Compound & Symmetry & Method & Volume per atom [Å³ per atom] & lab value \\
\hline
PrMnSi & P4/nmm, tetragonal & DFT-PBEsol & 18.0 & - \\
Cu2Pd4AuSn & Amm2 & PET-MAD-S 1.6 (machine-learned potential) & 15.1 & - \\
HfZrS$_4$ & C2/m, monoclinic & rVV10 & 22.9 & - \\
Y$_4$N$_2$BrCl$_5$ & Cm, monoclinic & DFT-PBEsol & 22.6 & - \\
Na$_4$UO$_5$ & I4/m, tetragonal & N12 & 13.1 & - \\
Y$_5$GaAl$_4$ & P4/mmm, tetragonal & MACE-MPA-0 (machine-learned potential) & 23.7 & - \\
Pb$_4$CdS$_5$ & I4, tetragonal & PET-OMat-S (machine-learned potential) & 26.0 & - \\
SrIn2Ge2O8 & P-3 & DFT-PBEsol & 16.9 & - \\
AuAsTe & C2/m, monoclinic & DFT-r2SCAN & 24.7 & - \\
OsSbTe & P2$_1$/c, monoclinic & PET-OMat-S (machine-learned potential) & 22.8 & - \\
Sc$_2$FeRuCo$_4$C$_2$ & I4/mmm, tetragonal & DFT-r2SCAN & 11.6 & - \\
La4Al2O & I4/mmm & DFT-PBEsol & 27.4 & - \\
Pd$_4$InGa$_5$ & Cm, monoclinic & DFT-r2SCAN & 16.8 & - \\
Ru$_4$Rh$_3$ & P6$_3$/m, hexagonal & DFT-PBEsol & 13.4 & - \\
CdMgZn$_4$O$_6$ & Cm, monoclinic & DFT-r2SCAN & 12.6 & - \\
SrZnSn$_2$ & P2$_1$/m, monoclinic & DFT-PBEsol & 26.4 & - \\
Rb4Mg4BiAs3 & I4mm & DFT-HSE06 & 30.8 & - \\
lanthanum oxide chloride & P4/nmm, tetragonal & PET-OMat-S (machine-learned potential) & 19.9 & volume 19.46 Å³/atom (diffraction) \\
Ti$_2$NbPd & P4/mmm, tetragonal & DFT-PBEsol & 15.9 & - \\
AgZn$_4$ & Immm, orthorhombic & DFT-r2SCAN & 14.8 & - \\
Cu$_2$SiSeTe$_2$ & Cmc2$_1$, orthorhombic & AM05 & 24.4 & - \\
Ti$_2$PdCu$_2$ & P4/nmm, tetragonal & PET-MAD-S 1.6 (machine-learned potential) & 14.2 & - \\
MoReS$_4$ & Pmmn, orthorhombic & rev-vdW-DF2 & 17.6 & - \\
Mg$_2$ScCd & I4/mmm, tetragonal & DFT-r2SCAN & 21.8 & - \\